PtSe₂, 2D sheet
functional: PBEsol
lattice constant a: 3.700 Å
mean distance to the nearest neighbour: 2.499 Å
height between the outermost atoms: 2.593 Å

NbWO4 (Pmn21), +2.4% biaxial strain in the (001) plane
functional: PBE
volume: 11.9 Å³/atom

Ag5CuSn2 (Pmm2), -0.75% uniaxial strain along [100]
functional: PW91
density of states within about 0.2 eV of the Fermi level: 0.276 states/eV per atom

tetragonal RhPd (P4/mmm)
functional: revPBE
density of states within about 0.2 eV of the Fermi level: 1.750 states/eV per atom
mean Fermi velocity: 3.547 10⁵ m/s

Pb2BiTaO6 (P4/mmm)
functional: PBEsol
volume: 15.0 Å³/atom

rhombohedral Cr₃MnSi₄ (R3), +1.6% (0001) biaxial strain, out-of-plane dimension fixed
functional: LAK
density of states within about 0.2 eV of the Fermi level: 0.489 states/eV per atom
spin polarisation near the Fermi level: 9.58 %

Pb3Hf2TiO9 (P4/mmm), at 12 GPa
functional: r2SCANh
calculated smallest direct gap: 2.777 eV

monoclinic Au₃Pd₅Sn₈ (Pm)
functional: PBEsol
density: 10.43 g/cm³
mean distance to the nearest neighbour: 2.729 Å
lattice constant a: 7.218 Å
lattice constant b: 4.076 Å
lattice constant c: 11.21 Å
β of the conventional cell: 90.08 °

trigonal CdZnSe₂ (P3m1)
functional: PET-OMat-S (machine-learned potential)
volume: 26.7 Å³/atom

LaMnAu2 (P4/mmm), +1% biaxial strain in the (001) plane
functional: PBE
density of states within about 0.2 eV of the Fermi level: 0.677 states/eV per atom
mean Fermi velocity: 4.264 10⁵ m/s
spin polarisation near the Fermi level: -28.09 %
largest spin moment on one atom: 3.959 μB

rhombohedral Mg₂TiSiO₆ (R3)
functional: PBEsol
lowest optical phonon at the zone centre (negative if imaginary): 241.9 cm⁻¹
mean electronic relative permittivity: 4.063
long-wavelength refractive index (mean over directions): 2.016
birefringence (extraordinary less ordinary index): -0.192

monoclinic Y₄AsO₄Cl (C2/m)
functional: SevenNet-l3i5 (machine-learned potential)
formation energy: -2.95 eV/atom

rhombohedral In₂Au₃Sb₅ (R3m)
functional: HSEsol
calculated band gap: 0.00 eV

Mg4ZnO5 (I4/mmm)
functional: rigid-ion Morse (force field)
shear modulus (Hill average): 102.9 GPa
Young's modulus (Hill average): 257.5 GPa
elastic constant C11: 311.7 GPa
elastic constant C12: 94.78 GPa
elastic constant C13: 108.5 GPa
elastic constant C33: 300.7 GPa

tetragonal Mn₂SSe (P4mm)
functional: HSE06
magnetic moment: 0.00 μB/atom

Hf2TiS3Se3, sheet, +2% biaxial strain in its plane
functional: PBE
calculated smallest direct gap: 0.801 eV

ScTaO4 (P-4m2)
functional: PBEsol
volume: 10.4 Å³/atom

monoclinic As₂P₅I₃ (Cm), P = 8 GPa
functional: r2SCAN+D4
density of states within about 0.2 eV of the Fermi level: 0.321 states/eV per atom

InFeO3 (R32)
functional: PBE
volume: 11.8 Å³/atom
experiment: InFeO3 (P63/mmc): volume = 11.67 Å³/atom (296 K, diffraction)

2H-SiC (P6₃mc), initial structure: wurtzite
functional: Tersoff (force field)
energy relative to the Cm structure: -469.1 meV/atom

monoclinic GeSi₂O₆ (C2), +2% uniaxial strain parallel to [100]
functional: PET-OMat-S (machine-learned potential)
volume: 13.8 Å³/atom

hexagonal MoReS₂Se₂ (P6̄m2), (0001) biaxial strain, ε = -0.8%
functional: PBE+D3(BJ)
volume: 17.8 Å³/atom

hexagonal VMo₂N₃ (P6̄m2)
functional: revPBE
calculated band gap: 0.00 eV

wurtzite InP (P6₃mc)
functional: LDA
shear modulus (Hill average): 33.38 GPa
Young's modulus (Hill average): 86.50 GPa
energy relative to the zinc blende structure: 6.96 meV/atom
experiment: InP (F-43m): shear modulus = 34 GPa, Young's modulus = 95 GPa (polycrystal)